Simulation summary

compound, space group, method, formation energy [eV per atom], lab value
antiperovskite Ni3ZnC, -, DFT-r2SCAN, -0.05, -
CsP2N3F2, "P31m, #157", DFT-r2SCAN, -1.52, -
scheelite-type YbPO4, -, DFT-r2SCAN, -3.01, "YbPO4 (I41/amd): formation enthalpy = -1937 kJ/mol, or -3.346 eV/atom (powder, 298 K, oxide-melt drop solution calorimetry)"
V3Tc2F15, "C2, #5", r2SCAN+U, -2.79, -
Rb2CuNiF6, "C2, #5", r2SCAN+U, -2.51, -
NaBiS2, "R-3m, #166", DFT-r2SCAN, -0.88, -
EuLu2ZnAl2, I4/mmm, DFT-r2SCAN, -0.36, -
CuNiF5, "C2/c, #15", r2SCAN+U, -1.89, -
LiMn2CuN, "P4/mmm, #123", DFT-PBE, -0.21, -
LaAuIn, "P-6m2, #187", DFT-r2SCAN, -0.83, -
Rb2Mn3S4, "Cm, #8", DFT-r2SCAN, -1.28, -
MoN, "P6_3/mmc, #194", DFT-PBEsol, -0.02, MoN (phase not stated): formation enthalpy = -17 kcal/mol
YWN3, "P2_12_12_1, #19", DFT-r2SCAN, -1.19, -
Pt3Sc2S6, C2/m, r2SCAN+D4, -1.09, -
Ti4Fe9Ga3, Pm-3m, DFT-PBE, -0.30, -
Cs2TeF6, P-3m1, DFT-PBE, -2.48, -
KKrTeF7, "Cmcm, #63", DFT-r2SCAN, -2.12, -
LiMoN2, "R3m, #160", r2SCAN+rVV10, -0.67, LiMoN2 (R3): formation enthalpy = -390 kJ/mol (high-temperature calorimetry)
CaGeO3, "R-3, #148", DFT-PBE, -2.22, "CaGeO3 (triclinic, P-1): formation enthalpy = -1285.3 kJ/mol (298 K)"
Ru2ZrSi, "Fm-3m, #225", DFT-r2SCAN, -0.79, -
Ag2MnO2, R-3m, r2SCAN+rVV10, -1.18, -
Sr2LaI7, "P2_1/m, #11", r2SCAN+rVV10, -1.81, -
Ba2CaBr6, "I4/m, #87", r2SCAN+rVV10, -2.37, -
Na6(SO4)2S, "Fm-3m, #225", r2SCAN+rVV10, -1.84, -
Cs2Sm4O7, R32, DFT-r2SCAN, -2.90, -
Lu2HfO5, "Cm, #8", DFT-r2SCAN, -3.72, -
BaAl2O(BO3)2, "C2, #5", DFT-r2SCAN, -3.03, -
CsCu2Se2, "C2/m, #12", r2SCAN+rVV10, -0.65, -
Eu(OH)Cl, "P3m1, #156", r2SCAN+rVV10, -2.31, -
FeF2, C2/m, r2SCAN+U, -2.42, "FeF2 (P42/mnm): formation enthalpy = -711.3 kJ/mol, or -2.457 eV/atom (298 K)"
Ni3Fe2GeO8, "R-3m, #166", r2SCAN+U, -1.58, -
SrPdCd2, "Cmcm, #63", DFT-r2SCAN, -0.52, -